Within Stillinger-Weber (force field), Cd3Hg3SeTe5 (Cm) (-1% strain applied along the [100] axis) is found to have a cell volume per atom of 32.7 Å^3/atom.
aluminum bismuth selenide (Al2BiSe4) (P4/nnc) was studied in LDA, where its cell volume per atom equals 25.8 Å^3/atom.
Within rev-vdW-DF2, titanium platinum selenide (TiPt3Se8) (C2/m) is found to have a cell volume per atom of 21.3 Å^3/atom.
lead zinc selenide (PbZnSe2) (R-3m) (at 1 gigapascals) was studied in MACE-MPA-0 (machine-learned potential), where its cell volume per atom equals 23.7 Å^3/atom.
α′-CoFe (-3% strain applied along the [110] axis) was studied in r2SCAN, where its cell volume per atom equals 11.2 Å^3/atom. Measurements on unstrained CoFe (Pm-3m) find a volume of 11.66 Å³/atom (diffraction).
IrNiSi4 (R-3m) (at 2.5 GPa) was studied in PBE, where its cell volume per atom equals 14.5 Å^3/atom.
Ni2In3 (P-3m1) (at 3 GPa) was studied in PBEsol, where its cell volume per atom equals 16.9 Å^3/atom. In the lab, Ni2In3 (P-3m1) at ambient pressure shows a volume of 17.65 Å³/atom (diffraction).
palladium platinum cobalt oxide (Pd2PtCo3O6) (C2/m) was studied in PW91, where its cell volume per atom equals 10.5 Å^3/atom.
Within PET-OMAD-S (machine-learned potential), tin silicide (SnSi3) (P3m1) ((0001) biaxial strain, ε = +1.6%) is found to have a cell volume per atom of 23.8 Å^3/atom.
Within rVV10, MoPtS4 (C2/m) is found to have a cell volume per atom of 19.4 Å^3/atom.
Mo2Se3Te5W2 (P3m1) ((0001) biaxial strain, ε = +1.6%) was studied in rev-vdW-DF2, where its cell volume per atom equals 24.0 Å^3/atom.
Within PBEsol, iridium germanide (IrGe) (Pnma) ((001) biaxial strain, ε = -0.5%) is found to have a cell volume per atom of 15.4 Å^3/atom. Measurements on unstrained IrGe (Pnma) find a volume of 15.37 Å³/atom (diffraction).
cubic strontium stannate (-2% strain applied along the [111] axis) was studied in PET-OMat-S+D3(BJ) (machine-learned potential), where its cell volume per atom equals 13.5 Å^3/atom. In the lab, unstrained SrSnO3 (Pnma) shows a volume of 13.07 Å³/atom (diffraction).
the Cd-Y-Pb compound Cd3Y2Pb3 (P-6m2) was studied in PW91, where its cell volume per atom equals 29.2 Å^3/atom.
Within PET-OMat-S (machine-learned potential), aluminum gallium oxide (AlGaO3) (R3c) is found to have a cell volume per atom of 9.4 Å^3/atom.
hafnium disulfide (P21/c) was studied in LDA, where its cell volume per atom equals 19.0 Å^3/atom.